DFT results

Within r2SCAN, Reuss's bound, as under hydrostatic pressure, buetschliite (K2Ca(CO3)2) is found to have a K_0 of 48 GPa. Experimentally, it has a bulk modulus of 46.9 GPa (single crystal, 295 K, single-crystal and powder synchrotron XRD in a diamond anvil cell). orthorhombic CsVO3 [Pbcm] was studied in HSE06+D3, where its ΔH_f equals -2.41 eV per atom. Within BEEF-vdW, layered LiCoO2 [R-3m] is found to have a C33 of 223 GPa, a C44 of 55.1 GPa and a C66 of 123 GPa. tetragonal KN3 (at the r²SCAN equilibrium geometry) was studied in r2SCAN with independent particles and r2SCAN's gap, at 589 nm, where its refractive index equals 1.85 and its birefringence Δn equals 0.529. As measured, it has a size of the birefringence of 0.14 (at 589 nm, approximate value).